Calculated properties

Compound, Space group, Functional, Remark, Result, lab value
IrF3, R-3c, r2SCAN+rVV10//rev-vdW-DF2, not checked against measurements, formation energy -1.55 eV/atom, formation enthalpy -1013 kJ/mol for Ir2F6 (0 K)
V2H, C2/m, rev-vdW-DF2, not checked against measurements, formation energy -0.15 eV/atom, -
AlCl3, C2/m, optB88-vdW//rev-vdW-DF2, not checked against measurements, formation energy -1.80 eV/atom, "formation enthalpy -704.3 kJ/mol (298.15 K, evaluated thermochemical table)"
distorted rutile MoO2, -, r2SCAN+rVV10//rev-vdW-DF2, not checked against measurements, formation energy -2.16 eV/atom, formation enthalpy -2.034 eV/atom (298 K)
Mo4P3, Pnma, r2SCAN+rVV10//rev-vdW-DF2, not checked against measurements, formation energy (from solid Mo and black phosphorus) -0.60 eV/atom, -
Cu2P7, C2/m, rev-vdW-DF2, not checked against measurements, formation energy (from solid Cu and black phosphorus) -0.12 eV/atom, -
rutile-type IrO2, -, r2SCAN+rVV10//rev-vdW-DF2, not checked against measurements, formation energy -0.99 eV/atom, formation enthalpy -0.8343 eV/atom (298 K)
tetragonal Nb3Si, -, rev-vdW-DF2, -, formation energy -0.42 eV/atom, -
Rh4Al13, C2/m, optB88-vdW//rev-vdW-DF2, -, formation energy -0.62 eV/atom, -
C54 TiSi2, Fddd, rev-vdW-DF2, -, formation energy -0.54 eV/atom, "formation enthalpy -170 kJ/mol (give or take 0.029, by high-temperature calorimetry)"
tetragonal WSi2, I4/mmm, rev-vdW-DF2 in VASP, -, formation energy -0.31 eV/atom, formation enthalpy -22 kcal/mol (C11 tetragonal)
fluorite-type ScH2, Fm-3m, rev-vdW-DF2, not checked against measurements, formation energy -0.72 eV/atom, formation enthalpy -200 kJ/mol
TiAlN2, I4_1/amd, PBEsol on rescaled r2SCAN geometries, -, formation energy -1.52 eV/atom, -
VF4, P21/c, optB88-vdW//rev-vdW-DF2, not checked against measurements; has imaginary modes; open d shells are described poorly without a U, formation energy -2.98 eV/atom, formation enthalpy -335.4 kcal/mol (298 K)
RuB, P-6m2, r2SCAN+rVV10//rev-vdW-DF2, not checked against measurements, formation energy -0.36 eV/atom, -
orthorhombic Ni2Si, -, RPBE//rev-vdW-DF2, -, formation energy -0.52 eV/atom, "formation enthalpy -34.1 kcal/mol (orthorhombic, 298 K)"